{"compound": "InAlSb2", "space_group": "P3m1", "system": "(11-20) surface, 4.5 Å film", "method": "HSE06@PBE", "ionization energy [eV]": 5.5}
{"compound": "GaP(110) surface", "system": "15.4 Å thick film", "method": "HSE06@PBE", "ionization energy [eV]": 5.7, "measured": "ionisation energy = 6.01 eV ((110) face)"}
{"compound": "ordered In₀.₂Ga₀.₆Al₀.₂As(010) surface", "space_group": "Imm2", "system": "4.1 Å thick film", "method": "GGA-PBEsol", "ionization energy [eV]": 5.1}
{"compound": "GaSb", "system": "slab cut parallel to the (110) plane, ca. 11 Å thick, outermost antimony exchanged for bismuth", "method": "GGA-PBE", "ionization energy [eV]": 4.1}